Computed values

formula; symmetry; system; measured; functional; remark; result
TlSe-type TlInSe2; -; -; C33 = 83.54 GPa (single crystal, ultrasonic pulse-echo overlap), C44 = 11.88 GPa (single crystal, ultrasonic pulse-echo overlap), C66 = 11.24 GPa (single crystal, ultrasonic pulse-echo overlap); rev-vdW-DF2; -; "elastic modulus C33 75.1 GPa; elastic modulus C44 12.7 GPa; elastic modulus C66 11.8 GPa"
bismoclite (BiOCl); -; -; smallest direct gap = 3.5 eV (298 K, optical absorption); optB86b-vdW; -; theoretical minimum direct band gap 2.94 eV
cubic lithium copper titanium sulfide (LiCu3TiS4); P-43m, #215; -; -; revPBE; -; theoretical minimum direct band gap 1.90 eV
hexagonal Be3Al2Si6O18; P6/mcc, #192; using the r²SCAN-relaxed structure; -; DFT (PBEsol); on the structure from r²SCAN; electronic contribution to the dielectric constant 2.55
orthorhombic cesium dysprosium zinc telluride (CsDyZnTe3); Cmcm, #63; geometry optimized at the r²SCAN+rVV10 level; band gap = 2.12 eV (approximate value); G₀W₀@PBE; 4f levels left out; theoretical VBM–CBM gap 2.48 eV
monoclinic beryllium aluminum oxide (BeAl6O10); P21/c, #14; -; -; HSEsol; -; theoretical VBM–CBM gap 7.54 eV
CdCl2-type CoCl2; R-3m, #166; -; a = 3.56, c = 17.44 Å (C19); r2SCAN meta-GGA; -; "lattice constant a 3.549 Å; unit-cell parameter c 17.994 Å"
orthorhombic FeOCl; Pmmn, #59; -; bulk modulus = 45 GPa (FeOCl type, 6 K, XRD equation of state); r²SCAN+U+rVV10, under hydrostatic pressure; -; bulk modulus B 31 GPa
demicheleite-(Cl) (BiSCl); Pnma, #62; -; band gap = 1.89 eV (experimental value quoted from Springer Materials); HSE06, corrected for spin-orbit coupling; it relaxed far from the starting structure; theoretical minimum direct band gap 1.95 eV
Heusler Ni2VGa; -; -; a = 5.806 Å (diffraction); PBE+D3; -; lattice constant a 5.733 Å
antifluorite Na2S; -; -; bulk modulus = 49.4 GPa (antifluorite); HSE06+D3; -; bulk modulus B 36 GPa
Cs2ZnGe3S8; P21/c; -; -; LAK; it relaxed far from the starting structure; formation energy per atom -0.89 eV atom⁻¹